Calculated properties

Q: What does HSE06+BSE give for Al6N5P (space group No. 157) (biaxially strained by -2.4% in the (0001) plane)?
A: The refractive index at 589 nm including excitonic effects is 2.420.

Task: estimate the HSE06+BSE result for Pb2AlTaO6 (space group Fm-3m).
Answer: refractive index at 589 nm including excitonic effects 2.680

Q: What does G0W0+BSE give for InCdGaF6 (space group No. 149)?
A: The refractive index at 589 nm including excitonic effects is 1.612.

As measured, LiGaO2 (Pna21) has a refractive index of 1.7768 (single crystal, at 500 nm, middle principal value).
Task: estimate the G0W0+BSE result for LiGaO2 (space group No. 141).
Answer: refractive index at 589 nm including excitonic effects 1.927

Q: What does HSE06+BSE give for GaAl2BN4 (space group No. 82) (biaxially strained by -3% in the (001) plane)?
A: The refractive index at 589 nm including excitonic effects is 2.273.

Measurements on MgCl2 (hexagonal) find a refractive index of 1.59 (at 589 nm, lower of two listed values).
Q: What does HSE06+BSE give for MgCl2 (space group No. 136)?
A: The refractive index at 589 nm including excitonic effects is 1.897.

Task: estimate the HSE06+BSE result for MgCaO2 (space group No. 166) (biaxially strained by -1.6% in the (0001) plane).
Answer: refractive index at 589 nm including excitonic effects 1.955

In the lab, MgO (Fm-3m) shows a refractive index of 1.74 (periclase, visible light).
Task: estimate the HSE06+BSE result for MgO.
Answer: refractive index at 589 nm including excitonic effects 1.851

Task: estimate the HSE06+BSE result for ScY2AlO6 (space group No. 12) (at the lattice parameters of ScIn2AlO6).
Answer: refractive index at 589 nm including excitonic effects 2.072

Task: estimate the HSE06+BSE result for MgZnO2 (space group No. 164) (uniaxially strained by -0.5% along [0001]).
Answer: refractive index at 589 nm including excitonic effects 1.955

Q: What does HSE06+BSE give for BeZn3O4 (space group No. 121)?
A: The refractive index at 589 nm including excitonic effects is 2.082.

Task: estimate the HSE06+BSE result for Al4GeHfO10 (space group No. 38) (at a pressure of 10 GPa).
Answer: refractive index at 589 nm including excitonic effects 1.880

Q: What does G0W0+BSE give for Cd2P2O7 (space group No. 12)?
A: The refractive index at 589 nm including excitonic effects is 1.718.

Task: estimate the HSE06+BSE result for CaSnO3 (space group R-3) (+2% biaxial strain in the (0001) plane).
Answer: refractive index at 589 nm including excitonic effects 2.047

As measured, unstrained MgSe (rock salt, Fm-3m) has a refractive index of 2.44 (at 589 nm).
Task: estimate the HSE06+BSE result for rock-salt MgSe (uniaxially strained by -4.5% along [111]).
Answer: refractive index at 589 nm including excitonic effects 2.765

Task: estimate the HSE06+BSE result for Mg2HfO4 (space group No. 227).
Answer: refractive index at 589 nm including excitonic effects 1.935

Q: What does HSE06+BSE give for Al2SSe2 (space group No. 9)?
A: The refractive index at 589 nm including excitonic effects is 2.545.

Q: What does HSE06+BSE give for AlB4N5 (space group Imm2) (+2% biaxial strain in the (001) plane)?
A: The refractive index at 589 nm including excitonic effects is 2.165.

Task: estimate the HSE06+BSE result for ZnCdBr4 (space group No. 17).
Answer: refractive index at 589 nm including excitonic effects 2.053

In experiments on unstrained BN (zinc blende, F-43m), the refractive index is 2.1 (300 K, infrared).
Task: estimate the HSE06+BSE result for c-BN (+2.4% axial strain along [001] at fixed cross-section).
Answer: refractive index at 589 nm including excitonic effects 2.263

Task: estimate the HSE06+BSE result for SrHOI (space group No. 186) (biaxially strained by -1% in the (0001) plane).
Answer: refractive index at 589 nm including excitonic effects 2.016

Experiment gives MgSiO3 (clinoenstatite) a refractive index of 1.66 (at 589 nm, single listed index).
Task: estimate the HSE06+BSE result for MgSiO3 (space group No. 161).
Answer: refractive index at 589 nm including excitonic effects 1.861

Measurements on unstrained ZnS (F-43m) find a refractive index of 2.364 (at 600 nm, minimum deviation in a prism).
Task: estimate the HSE06+BSE result for wurtzite ZnS (space group P63mc) (+2.4% uniaxial strain along [11-20], other dimensions held).
Answer: refractive index at 589 nm including excitonic effects 2.617

Task: estimate the HSE06+BSE result for Mg2AlIn3O8 (space group No. 166) (at the lattice parameters of Mg2AlGa3O8).
Answer: refractive index at 589 nm including excitonic effects 1.879